First-principles data

Q: What does vdW-DF-cx give for Sr$_{2}$GeO$_{4}$ (space group Ama2)?
A: The volume is 15.3 Å³ per atom.

Q: What does PBEsol give for L12 Fe$_{3}$Pt?
A: The volume is 12.4 Å³ per atom.
When it is measured, the volume is 14.49 Å³/atom (diffraction).